Simulation summary

With r2SCAN, we obtain for orthorhombic lithium orthotantalate (Li3TaO4) (Pmn21) (ε = +1% along [001], all other strain components zero) a calculated energy band gap of 6.01 eV. Experiment gives unstrained Li3TaO4 (alloy, Fm-3m) a band gap of 4.65 eV. Calculations on tetragonal TaVO4 (tantalum vanadium oxide) (P-421m) (treated as non-magnetic) with r2SCAN+rVV10 yield a calculated energy band gap of 0.00 eV. Calculations on tetragonal Sr2CaHf2O7 (strontium calcium hafnium oxide) (I4mm) (P = 1.5 GPa) with PBE yield a calculated energy band gap of 3.61 eV. Calculations on rhombohedral CoPdOS (R3m) (ε = +2.4% along [0001], all other strain components zero) with PBEsol yield a calculated energy band gap of 0.00 eV. Calculations on monoclinic ordered Hf0.25Ti0.75O2 (P2/c) (P2/c-ordered, unlike-pair fraction 50%) with HSE03 yield a calculated energy band gap of 3.63 eV. With r2SCAN, we obtain for tetragonal Pb2PdHgO4 (lead palladium mercury oxide) (P4/mmm) a calculated energy band gap of 0.00 eV. Calculations on rhombohedral MnCr2TiO6 (manganese chromium titanium oxide) (R3) with PBEsol yield a calculated energy band gap of 0.72 eV. Calculations on alpha-gallium nitride (uniaxial [0001] strain of +1%) with GW (G₀W₀@PBE) yield a calculated energy band gap of 3.02 eV. When unstrained GaN (P63mc) is measured, the band gap is 3.34 eV. With PW91, we obtain for orthorhombic Ca2Sc2O5 (calcium scandium oxide) (Ima2) a calculated energy band gap of 3.65 eV. Calculations on Mn3FeP4 (Pm) (+1.5% biaxial strain in the (010) plane) with PBE yield a calculated energy band gap of 0.00 eV. With LDA, we obtain for orthorhombic BaSi6 (barium silicide) (Cmcm) a calculated energy band gap of 0.00 eV. Calculations on an isolated sheet of indium(I) iodide (InI) with PBEsol yield a calculated energy band gap of 2.07 eV.